Simulation summary

MACE-MPA-0 (machine-learned potential) gives MoMnFeAl (space group P4mm) a bulk elastic modulus of 160 GPa.

PET-MAD-S 1.6 (machine-learned potential) predicts that InAl2AsPSb (space group C2) has a bulk elastic modulus of 61 GPa.

MACE-MPA-0 (machine-learned potential) predicts that VRuNi2 (space group P4/mmm) has a bulk elastic modulus of 232 GPa.

LDA gives RbScSe2 (space group R-3m) a bulk elastic modulus of 48 GPa.

BEEF-vdW gives Hg2Br3I (space group Cm) a bulk elastic modulus of 4 GPa.

PBEsol gives delta-WN a bulk elastic modulus of 409 GPa. In the lab, it shows a bulk modulus of 342 GPa (powder, hydrostatic volume compression).

PBEsol gives Y4AgIn (space group P4/mmm) a bulk elastic modulus of 56 GPa.

PET-OMAD-S (machine-learned potential) predicts that LaCu4Ag2 (space group I4/mmm) has a bulk elastic modulus of 99 GPa.

PBEsol predicts that FeCo2PtN (space group P4/mmm) has a bulk elastic modulus of 259 GPa.

LDA predicts that PdPtSi (space group F-43m) has a bulk elastic modulus of 223 GPa.

SG4 predicts that BaSrMgAs2 (space group Cmc21) has a bulk elastic modulus of 40 GPa.

PET-OMat-S (machine-learned potential) gives Sr2GeSe3 (space group P-3m1) a bulk elastic modulus of 45 GPa.

rigid-ion Morse (force field) predicts that Mg4SiGeO8 (space group P3m1) has a bulk elastic modulus of 110 GPa.

SevenNet-0 (machine-learned potential) predicts that CuSnAs2 (space group I-42d) has a bulk elastic modulus of 58 GPa.

PET-OMat-S (machine-learned potential) gives GaAl4As4Sb (space group I-4m2) a bulk elastic modulus of 61 GPa.

PBEsol gives AuGaSn (space group F-43m) a bulk elastic modulus of 80 GPa.